DFT results

crystal & space group & system & functional & mean atomic volume [A^3/atom] & lab value \\
\hline
orthorhombic MgCuAl & Imma & - & AM05 & 16 & - \\
zinc-blende aluminum nitride & - & ε_[110] = -2%, uniaxial & CHGNet 0.3.0 (machine-learned potential) & 11 & unstrained AlN (P63mc): volume 10.43 Å³/atom (diffraction) \\